formula & space group & system & theory & volume [Å³ per atom] & measured \\
\hline
PtNiGeSi & Pmn2₁, No. 31 & +0.8% uniaxial strain along [001] & PBEsol & 14.1 & - \\
gamma-titanium monohydride & P4₂/mmc, No. 131 & +3% biaxial strain in the (001) plane & PBEsol & 10.0 & - \\
ordered Ga₀.₅Al₀.₅P & P4̄m2, No. 115 & -1.5% uniaxial strain along [100] & PBE & 20.7 & - \\
HfTi₂O₆ & C2, No. 5 & - & PBE & 21.2 & - \\
FeNi₄S₈ & R3̄m, No. 166 & - & PET-OMat-S (machine-learned potential) & 16.3 & - \\
RuRh & R3̄m, No. 166 & -0.75% biaxial strain in the (11-20) plane & revTPSS & 13.4 & - \\
CsGaS₂-mC16 & - & -0.5% uniaxial strain along [010] & PBE & 33.1 & unstrained CsGaS2 (C2/c): volume = 30.83 Å³/atom (diffraction) \\
Na₃TaNb₂O₉ & P3̄m1, No. 164 & - & PET-OMat-S (machine-learned potential) & 12.8 & - \\
EuGaO3 & C2/m & - & PET-OMat-S (machine-learned potential) & 14.4 & - \\
InGa3As4 & Amm2 & - & PBEsol & 24.1 & - \\
Ba₂BiTaO₆ & P4/mmm, No. 123 & at 7.5 GPa & r2SCAN & 15.1 & - \\
wurtzite cadmium(II) telluride & - & - & SevenNet-l3i5 (machine-learned potential) & 36.4 & CdTe (F-43m): volume = 34.01 Å³/atom (diffraction) \\
GaAl₂BAs₄ & Cm, No. 8 & +2.4% uniaxial strain along [100] & PBEsol & 20.6 & - \\
ordered Zr₀.₅Ti₀.₅Se₂ & P2/m, No. 10 & +0.5% biaxial strain in the (100) plane & PBE+D3(BJ) & 22.5 & unstrained Zr0.5Ti0.5Se2 (P2/m): volume = 23.13 Å³/atom (diffraction) \\
EuCo₉Ge₄ & I4/mcm, No. 140 & - & PBE+U & 13.3 & - \\
HgGaAlTe₄ & I4̄, No. 82 & - & PBEsol & 31.6 & - \\